Simulation summary

| Compound | Space group | Case | expt. | Method | Remark | Cell volume per atom [A^3/atom] |
|---|---|---|---|---|---|---|
| MoS2TaTe2 | P3m1 | (0001) biaxial strain, ε = +1.6% | - | PBE+D3(BJ) | - | 21.7 |
| trigonal tellurium | - | 3 GPa | Te (P3221) at ambient pressure: volume = 33.77 Å³/atom (diffraction) | DFT (LDA) | - | 29.2 |
| Ga2Ta3 | P4/mbm | - | - | rSCAN | - | 16.5 |
| NiTiO3 | R3c | -2% biaxial strain in the (0001) plane | unstrained NiTiO3 (R-3): volume = 10.11 Å³/atom (diffraction) | rigid-ion Morse (force field) | - | 9.9 |
| AlInO3 | R3c | +1% strain applied along the [1-100] axis | - | SevenNet-0 (machine-learned potential) | - | 10.6 |
| Fe3P (triiron phosphide) | I-4 | +0.5% strain applied along the [001] axis | - | PET-OMat-S (machine-learned potential) | - | 11.2 |
| MoRh | P4/mmm | - | - | DFT-r2SCAN | - | 14.5 |
| Cr4FeMnO8 | Imm2 | - | - | PBE+U | - | 11.2 |
| NbO4Ti | I-4m2 | - | - | CHGNet 0.3.0 (machine-learned potential) | - | 12.6 |
| Hf3Mo3Sn2 | R32 | - | - | DFT-PBEsol | - | 18.3 |
| GeSSnTe | P4/mmm | - | - | DFT-PBE | - | 26.3 |
| MoSi2 (molybdenum disilicide) | Fm-3m | - | MoSi2 (I4/mmm): volume = 13.42 Å³/atom (diffraction) | DFT (LDA) | - | 16.0 |
| K3LiO2 | Pn-3m | 8 GPa | - | DFT-PBEsol | - | 16.1 |
| Co3PdFe2 | P3m1 | - | - | revPBE | - | 12.4 |
| GeSi6Sn | P1 | - | - | PET-OMat-S (machine-learned potential) | - | 22.5 |
| 4H-zinc sulfide | P63mc | (0001) biaxial strain, ε = +1.5% | unstrained ZnS (4-layer polytype, P63mc): volume = 19.81 Å³/atom (diffraction) | DFT-PBEsol | - | 19.6 |
| TiAl3-type InPd3 | I4/mmm | relaxed from I4/mmm polymorph 2 | - | DFT-PBEsol | - | 15.6 |
| ilmenite-type MnNiO3 | R-3 | +3% uniaxial strain along [1-100] | - | DFT-PBE | not the ground state | 9.8 |
| K | Im-3m | - | volume = 75.62 Å³/atom (diffraction) | optB88-vdW | - | 61.9 |
| As3Ga4N | P-43m | - | - | DFT-PBEsol | - | 19.4 |
| InLiO6Sn2 | Pmm2 | (001) biaxial strain, ε = -1.5% | - | DFT-PBEsol | - | 13.6 |
| L12 HfRh3 | - | - | volume = 14.96 Å³/atom (diffraction) | RPBE | - | 15.7 |
| AsGa3P2 | I-4m2 | - | - | PET-OMAD-S (machine-learned potential) | - | 20.9 |
| B2 YAu | Pm-3m | - | volume = 22.54 Å³/atom (diffraction) | DFT-PBE | - | 23.4 |
| orthorhombic ruthenium diboride | - | +2% strain applied along the [001] axis | unstrained RuB2 (Pmmn): volume = 8.97 Å³/atom (diffraction) | DFT-PBEsol | - | 8.9 |
| PbSi5C2Ge4 | Pm | - | - | DFT-PBEsol | - | 18.0 |
| Co2Fe3V3 | P-4m2 | - | - | PET-OMat-S (machine-learned potential) | - | 11.8 |
| wurtzite zinc telluride | P63mc | - | volume = 27.59 Å³/atom (diffraction) | PBE+D3 | - | 28.7 |
| Se5Ta2 | C2/m | - | - | SevenNet-0 (machine-learned potential) | doubtful: it relaxed to a cell whose proportions differ from the given one's by over 8% | 35.5 |
| beta-tridymite silica | P63/mmc | +2.4% strain applied along the [11-20] axis | unstrained SiO2 (P63/mmc): volume = 15.23 Å³/atom (diffraction) | non-SCC DFTB (tight binding) | - | 16.3 |
| hexagonal zinc selenide | - | (10-10) biaxial strain, ε = +2.4% | unstrained ZnSe (P63mc): volume = 22.39 Å³/atom (diffraction) | Stillinger-Weber (force field) | - | 23.4 |
| BaHf2O6Sr | P4/mmm | -1% strain applied along the [010] axis | - | SevenNet-0 (machine-learned potential) | - | 14.4 |